DFT-PBEsol run on rock-salt AsGa (remark: without LO-TO splitting) finished: highest zone-center phonon = 128 cm⁻¹; vs experiment: AsGa (F-43m): highest zone-centre phonon 269 cm⁻¹ (far-infrared ellipsometry)
DFT-PBE run on B1 BaO finished: Poisson's ratio (Hill average) = 0.282, longitudinal speed of sound in a polycrystal = 4.452 km/s, transverse speed of sound in a polycrystal = 2.452 km/s, elastic Debye temperature = 292.0 K; vs experiment: Poisson's ratio 0.256 (rock salt, single crystal, 298 K, Hill average from single-crystal constants, ultrasonic pulse), longitudinal speed of sound 4.489 km/s (rock salt, 280 K, adiabatic, Hill average of single-crystal constants, ultrasonic pulse), transverse speed of sound 2.473 km/s (rock salt, 280 K, adiabatic, Hill average of single-crystal constants, ultrasonic pulse), Debye temperature 291 K (NaCl type, from elastic constants)
optB88-vdW run on CoGaHf (P-62m), -1.5% isotropic strain within the (10-10) plane finished: volume = 15.0 Å³ per atom
PET-OMat-S (machine-learned potential) run on NbSi4TiW2 (Pmm2), +0.8% uniaxial deformation along [100] finished: volume = 15.3 Å³ per atom
PET-OMAD-S (machine-learned potential) run on D019 Al3Y (P63/mmc), -3.6% isotropic strain within the (0001) plane finished: lowest optical phonon at the zone centre (negative if imaginary) = 128.6 cm⁻¹
DFT-PBE run on fluorite-type H2La (remark: without LO-TO splitting) finished: highest zone-center phonon = 937 cm⁻¹
PBE+rVV10L run on LuNbSe4 (P-6m2) finished: theoretical band gap = 0.00 eV
DFT-PBEsol run on CdZnGe2O6 (R3) finished: shear modulus (Hill average) = 51.55 GPa, Young's modulus (Hill average) = 139.3 GPa, elastic constant C11 = 322.3 GPa, elastic constant C12 = 146.5 GPa, elastic constant C13 = 82.38 GPa